Simulation summary

According to DFT-PBEsol, Pd (space group Fm-3m) (at 8 GPa) has a DOS within ~0.2 eV of EF of 2.034 states/eV per atom, a ⟨vF⟩ of 3.091 10⁵ m/s, a polycrystalline shear modulus in the Voigt-Reuss-Hill approximation of 62.56 GPa, a Hill Young's modulus EH of 173.0 GPa, a C11 of 294.1 GPa and a C12 of 222.3 GPa. Experiment gives Pd (Fm-3m) at ambient pressure a shear modulus of 44.1 GPa (polycrystal, 293 K) and a Young's modulus of 112 GPa. Experiment gives Pd (fcc, Fm-3m) at ambient pressure a C11 of 234.1 GPa (0 K) and a C12 of 176.1 GPa.
At the DFT-PBEsol level, platinum (space group Fm-3m, cubic) (biaxial ε∥ = -1.2%, (001) plane) shows a DOS within ~0.2 eV of EF of 1.740 states/eV per atom, a ⟨vF⟩ of 4.393 10⁵ m/s, an unscreened plasma energy averaged over polarisation directions of 8.999 eV, an in-plane Drude plasma frequency of 9.022 eV, a c-axis unscreened plasma energy of 8.955 eV and a ρ × λ (directional average) of 3.449 10⁻¹⁶ Ω m². Experiment gives unstrained Pt (Fm-3m) a plasma energy of 5.1 eV and a plasma energy of 5.15 eV (Drude fit by eye to infrared optical constants).
At the DFT-PBEsol level, NiPtSi4 (space group R-3m, rhombohedral) shows a DOS within ~0.2 eV of EF of 0.325 states/eV per atom.
According to DFT (LDA), kotulskite (palladium monotelluride) (space group P6_3/mmc, hexagonal) (+1.5% biaxial strain parallel to (0001), zero out-of-plane strain) has a DOS within ~0.2 eV of EF of 0.508 states/eV per atom, a ⟨vF⟩ of 5.868 10⁵ m/s, a strain energy of 7.394 meV per atom and an avg. in-plane stress (+ = tension) of 3.955 GPa.
At the DFT-PBE level, CuRuTa2 (space group I4/mmm, tetragonal) shows a DOS within ~0.2 eV of EF of 0.746 states/eV per atom and a ⟨vF⟩ of 4.512 10⁵ m/s.
According to DFT-PBEsol, TaHf2C3 (space group P-3m1, trigonal) has a DOS within ~0.2 eV of EF of 0.231 states/eV per atom, a polycrystalline shear modulus in the Voigt-Reuss-Hill approximation of 214.6 GPa, a Hill Young's modulus EH of 514.8 GPa, a C11 of 562.3 GPa, a C12 of 136.6 GPa and a C13 of 157.8 GPa.
At the AM05 level, AlIr2Ta (space group P4/mmm, tetragonal) shows a DOS within ~0.2 eV of EF of 0.417 states/eV per atom and a ⟨vF⟩ of 7.125 10⁵ m/s.
At the DFT-PBEsol level, In2BPSb2 (space group I-4m2, tetragonal) (remark: doubtful) shows a DOS within ~0.2 eV of EF of 0.096 states/eV per atom.
At the WC level, TaNbN (space group P4/nmm) shows a DOS within ~0.2 eV of EF of 0.552 states/eV per atom.
At the revTPSS level, L12 scandium trialuminide (space group Pm-3m, cubic) shows a DOS within ~0.2 eV of EF of 0.315 states/eV per atom and a ⟨vF⟩ of 7.580 10⁵ m/s.
At the optB86b-vdW level, body-centered cubic columbium (biaxial ε∥ = +1.5%, (001) plane) shows a DOS within ~0.2 eV of EF of 1.521 states/eV per atom, a ⟨vF⟩ of 5.506 10⁵ m/s, an unscreened plasma energy averaged over polarisation directions of 9.245 eV, an in-plane Drude plasma frequency of 9.144 eV, a c-axis unscreened plasma energy of 9.444 eV and a ρ × λ (directional average) of 3.875 10⁻¹⁶ Ω m². Experiment gives unstrained Nb (Im-3m) a plasma energy of 7.91 eV (from infrared Drude fit, optical), a plasma energy of 7.21 eV (from infrared Drude fit, optical) and a product of resistivity and mean free path of 3.7 10⁻¹⁶ Ω m² (the empirical constant of Goodman and Kuhn).
According to DFT-PBEsol, CoCuIn2 (space group Fm-3m) has a DOS within ~0.2 eV of EF of 0.589 states/eV per atom, a ⟨vF⟩ of 5.457 10⁵ m/s, a polycrystalline shear modulus in the Voigt-Reuss-Hill approximation of 37.52 GPa, a Hill Young's modulus EH of 102.5 GPa, a C11 of 149.0 GPa and a C12 of 116.3 GPa.
At the WC level, sobolevskite (BiPd) (space group P6_3/mmc, hexagonal) (at the lattice parameters of PdTe) shows a DOS within ~0.2 eV of EF of 0.435 states/eV per atom and a ⟨vF⟩ of 8.801 10⁵ m/s.
According to DFT (LDA), B1 scandium monoselenide has a DOS within ~0.2 eV of EF of 0.575 states/eV per atom, a ⟨vF⟩ of 6.805 10⁵ m/s, a polycrystalline shear modulus in the Voigt-Reuss-Hill approximation of 48.70 GPa, a Hill Young's modulus EH of 125.5 GPa, a C11 of 245.0 GPa and a C12 of 26.00 GPa.
According to r2SCAN+rVV10, RhPt (space group R-3m, rhombohedral) has a DOS within ~0.2 eV of EF of 1.634 states/eV per atom and a ⟨vF⟩ of 4.395 10⁵ m/s.
At the vdW-DF level, dhcp lanthanum metal (space group P6_3/mmc, hexagonal) shows a DOS within ~0.2 eV of EF of 1.680 states/eV per atom.
At the DFT-r2SCAN level, Ga3Pt2 (space group P-3m1, trigonal) shows a DOS within ~0.2 eV of EF of 0.227 states/eV per atom, an unscreened plasma energy averaged over polarisation directions of 5.446 eV, an in-plane Drude plasma frequency of 6.015 eV, a c-axis unscreened plasma energy of 4.075 eV, a ρ × λ (directional average) of 15.29 10⁻¹⁶ Ω m² and a (ρλ)_ab of 12.68 10⁻¹⁶ Ω m².
According to DFT-PBEsol, MoTiN (space group I4_1md, tetragonal) has a DOS within ~0.2 eV of EF of 0.820 states/eV per atom, an unscreened plasma energy averaged over polarisation directions of 3.156 eV, an in-plane Drude plasma frequency of 3.509 eV, a c-axis unscreened plasma energy of 2.294 eV, a ρ × λ (directional average) of 12.77 10⁻¹⁶ Ω m² and a (ρλ)_ab of 10.82 10⁻¹⁶ Ω m².
According to DFT-PBEsol, rocksalt titanium(III) nitride (space group Fm-3m, cubic) (uniaxial strain ε = -2% along [111]) has a DOS within ~0.2 eV of EF of 0.399 states/eV per atom, a ⟨vF⟩ of 7.314 10⁵ m/s, an unscreened plasma energy averaged over polarisation directions of 7.988 eV, an in-plane Drude plasma frequency of 7.907 eV, a c-axis unscreened plasma energy of 8.146 eV and a ρ × λ (directional average) of 5.897 10⁻¹⁶ Ω m². Measurements on unstrained TiN (Fm-3m) find a plasma energy of 7 eV.
According to WC, TaVN2 (space group Imm2) (remark: doubtful) has a DOS within ~0.2 eV of EF of 0.092 states/eV per atom.
At the DFT-r2SCAN level, TiZr2N3 (space group I4/mmm) (on the lattice of HfZr2N3) shows a DOS within ~0.2 eV of EF of 0.372 states/eV per atom, an unscreened plasma energy averaged over polarisation directions of 6.705 eV, an in-plane Drude plasma frequency of 7.735 eV, a c-axis unscreened plasma energy of 3.900 eV, a ρ × λ (directional average) of 8.371 10⁻¹⁶ Ω m² and a (ρλ)_ab of 6.492 10⁻¹⁶ Ω m².
According to DFT-PBEsol, ruthenium oxide (space group P4_2/mnm, tetragonal) (+3% biaxial strain parallel to (001), zero out-of-plane strain) has a DOS within ~0.2 eV of EF of 0.657 states/eV per atom, an unscreened plasma energy averaged over polarisation directions of 3.483 eV, an in-plane Drude plasma frequency of 3.463 eV, a c-axis unscreened plasma energy of 3.523 eV, a ρ × λ (directional average) of 11.80 10⁻¹⁶ Ω m² and a (ρλ)_ab of 12.22 10⁻¹⁶ Ω m². Experiment gives RuO2 (P42/mnm) a plasma energy of 3.16 eV (in the basal plane, for light polarised along a, at 10 K and at room temperature, from optical reflectivity, on a single crystal). Experiment gives unstrained RuO2 (P42/mnm) a plasma energy of 5.22 eV (Drude term of Drude-Lorentz fit, bulk).
According to DFT (LDA), bcc metallic lithium (biaxial ε∥ = +1.6%, (001) plane) has a DOS within ~0.2 eV of EF of 0.476 states/eV per atom, a ⟨vF⟩ of 8.208 10⁵ m/s, an unscreened plasma energy averaged over polarisation directions of 6.849 eV, an in-plane Drude plasma frequency of 6.822 eV, a c-axis unscreened plasma energy of 6.904 eV and a ρ × λ (directional average) of 8.944 10⁻¹⁶ Ω m². In the lab, unstrained Li (Im-3m) shows a plasma energy of 6.4 eV (by fitting optical data) and a plasma energy of 6.4 eV (Drude fit to optical data).
At the DFT-r2SCAN level, B2 GaRu (space group Pm-3m, cubic) (at 6 GPa) shows a DOS within ~0.2 eV of EF of 0.822 states/eV per atom and a ⟨vF⟩ of 5.100 10⁵ m/s.
At the WC level, fcc calcium metal (space group Fm-3m, cubic) shows a DOS within ~0.2 eV of EF of 1.208 states/eV per atom, a ⟨vF⟩ of 3.979 10⁵ m/s, an unscreened plasma energy averaged over polarisation directions of 4.427 eV and a ρ × λ (directional average) of 11.14 10⁻¹⁶ Ω m².
At the DFT-PBEsol level, Pt2Cu (space group P-3m1) shows a DOS within ~0.2 eV of EF of 0.986 states/eV per atom, a ⟨vF⟩ of 4.601 10⁵ m/s, an unscreened plasma energy averaged over polarisation directions of 7.519 eV, an in-plane Drude plasma frequency of 8.036 eV, a c-axis unscreened plasma energy of 6.359 eV and a ρ × λ (directional average) of 5.500 10⁻¹⁶ Ω m².
At the RPBE level, L10 CuAu (+1.5% biaxial strain parallel to (001), zero out-of-plane strain) shows a DOS within ~0.2 eV of EF of 0.264 states/eV per atom and a ⟨vF⟩ of 13.49 10⁵ m/s.
According to DFT-PBE, AgCuSn (space group F-43m) (on the lattice of AgCuAl) has a DOS within ~0.2 eV of EF of 0.332 states/eV per atom and a ⟨vF⟩ of 12.34 10⁵ m/s.
According to revTPSS, In2NP (space group P3m1, trigonal) has a DOS within ~0.2 eV of EF of 0.125 states/eV per atom.
At the optB88-vdW level, rock-salt ZrN (space group Fm-3m) (at 5 GPa) shows a DOS within ~0.2 eV of EF of 0.334 states/eV per atom, a ⟨vF⟩ of 10.15 10⁵ m/s, an unscreened plasma energy averaged over polarisation directions of 8.788 eV and a ρ × λ (directional average) of 6.630 10⁻¹⁶ Ω m². As measured, ZrN (Fm-3m) has a plasma energy of 8.08 eV (film, Drude-Lorentz fit to a published dielectric function).
According to DFT (LDA), Hf2ZrC3 (space group P-3m1) (on the lattice of Hf2TiC3) has a DOS within ~0.2 eV of EF of 0.136 states/eV per atom.
According to LDA (VWN), ordered Mo0.5W0.5Si2 (space group Cmmm, orthorhombic) (remark: doubtful) has a DOS within ~0.2 eV of EF of 0.086 states/eV per atom.